DFT results

SevenNet-l3i5 (machine-learned potential) gives BeCe2As2Te in P-6m2, No. 187 (remark: doubtful: it relaxed to a cell whose proportions differ from the given one's by over 8%) a mean atomic volume of 31 Å^3/atom.

GGA-PBE predicts that Rb2LiMoF6 in Fm-3m, No. 225 (same cell size and shape as Cs2LiMoF6) has a calculated band-gap energy of 2.2 eV.

Measurements on unstrained CrSi2 (P6422) find a volume of 12.02 Å³/atom (diffraction). SevenNet-0 (machine-learned potential) gives C40 CrSi2 in P6222 (+3% uniaxial strain along [0001]) a mean atomic volume of 12 Å^3/atom.

PET-OMAD-S (machine-learned potential) gives Al5AsSb4 in R3m, No. 160 a formation energy of -0.2 eV per atom.

GGA-PBEsol gives double perovskite Cs2AgAsCl6 in Fm-3m (+2.4% uniaxial strain along [001], other dimensions held) a strain energy of 2.700 meV per atom and a uniaxial stress (tension positive) of 1.228 GPa.

r²SCAN predicts that LiPdCd2 in Fm-3m, No. 225 (at a pressure of 5 GPa) has an a-axis length of 6.370 angstrom, a calculated density of 8.689 g/cc, a mean nearest-neighbour (NN) spacing of 2.759 angstrom and an average nearest-neighbor distance at the 8-coordinate Cd site of 2.759 angstrom.

GGA-PBEsol gives Nb3NiSe6 in P6_322, No. 182 (remark: not the ground state) an electronic density of states near the Fermi level (within about 0.4 eV) of 0.626 states/eV per atom, a spin polarisation of the electronic states near the Fermi level of -1.19 % and a largest local magnetic moment (spin contribution) of 0.492 μ_B.

GGA-PBE gives HfZrN2 in P3m1, No. 156 a formation energy of -1.7 eV per atom.